How well do first-principles methods describe NaMnVO4 (Pnma)?

Volume: calculated: r2SCAN+U+rVV10 12.2 Å³/atom; PBE+U 13.02 Å³/atom; r2SCAN+rVV10 12.04 Å³/atom; r2SCAN+U 12.37 Å³/atom | experiment: 12.49 Å³/atom (293 K, diffraction)